DFT results

Y2BiSbSe6 in Pm
functional: PBEsol
remark: doubtful
mean electronic dielectric constant ε_∞: 13.79
static refractive index n(0) averaged over directions: 3.713

Sc2Hf2BiSb in I4mm
functional: PBEsol
lowest zone-center optical phonon frequency (negative if imaginary): 72.52 cm^-1

cubic NaBaLaWO6 in F-43m, no. 216
functional: B1WC
computed lowest direct band-gap energy E_dir: 3.822 eV

tetragonal Mg3CdCu2 in P4/mmm, no. 123
functional: PBEsol
volume per atom: 16.8 Å³ per atom

monoclinic Rb2KTlCl4 in P2/m, no. 10
functional: r²SCAN
E_f: -1.96 eV per atom

tetragonal Li2CdI4 in P-42m, no. 111
functional: PBEsol
computed bandgap energy: 2.49 eV

monoclinic ZrSe2I2 in C2/m, no. 12
functional: rVV10
lowest zone-center optical phonon frequency (negative if imaginary): 43.10 cm^-1

orthorhombic In2Ga3As5 in Imm2, no. 44
functional: PBEsol
remark: without LO-TO splitting
highest phonon wavenumber at q = 0 (without LO–TO splitting): 256 cm^-1
experiment: In0.4Ga0.6As (alloy, F-43m): highest zone-centre phonon 260 cm⁻¹ (far-infrared reflectivity)

rhombohedral SrGaB2O6 in R-3, no. 148, -0.5% isotropic strain within the (0001) plane
functional: r²SCAN
remark: without LO-TO splitting
highest phonon wavenumber at q = 0 (without LO–TO splitting): 1244 cm^-1

monoclinic RhPt5 in C2/m, no. 12, uniaxial [100] strain of +3.6%
functional: optB88-vdW
D(E) averaged from about 0.2 eV below to about 0.2 eV above E_F: 1.983 states/eV per atom
total energy per atom referenced to zero strain: 10.30 meV per atom
uniaxial stress σ (positive in tension): 5.679 GPa

LaSeF in P63/mmc
functional: r²SCAN
lattice constant a: 4.223 Å
c lattice constant: 8.247 Å
mass density: 6.177 g/cm^3
⟨d_NN⟩: 2.690 Å
experiment: a = 4.217, c = 8.188 Å

MgZnS2 in P3m1, at 4 GPa
functional: HSE06+BSE
refractive index at 589 nm including excitonic effects: 2.410